DFT results

Crystal  Space group  Method  Result  measured
RbTlHfF6  P312  PET-MAD-S 1.6 (machine-learned potential)  compression modulus 19 GPa  -
tetragonal AsCa2LiO  P4/mmm, #123  MACE-MPA-0 (machine-learned potential)  mean atomic volume 18.3 Å³ per atom  -
monoclinic CuNb2Rh  C2/m, #12  hybrid DFT (HSE06)  ΔH_f -0.22 eV per atom  -
orthorhombic B2Ta  Pmmn, #59  MACE-MPA-0 (machine-learned potential)  mean atomic volume 10.3 Å³ per atom  B2Ta (P6/mmm): volume = 8.93 Å³/atom (diffraction)